Ba₃Zr₂S₇ [P4₂/mnm] by r²SCAN -> lattice parameter along the a axis 7.125 angstrom, cell length c 25.476 angstrom; vs experiment: a = 7.071, c = 25.418 Å (n=2 Ruddlesden-Popper, tetragonal, single crystal, 100 K, single-crystal X-ray diffraction)
dichromium nitride (Cr₂N) [P3̄1m] by r²SCAN+rVV10 -> lattice parameter along the a axis 4.833 angstrom, cell length c 4.521 angstrom; vs experiment: a = 4.806, c = 4.478 Å (hexagonal)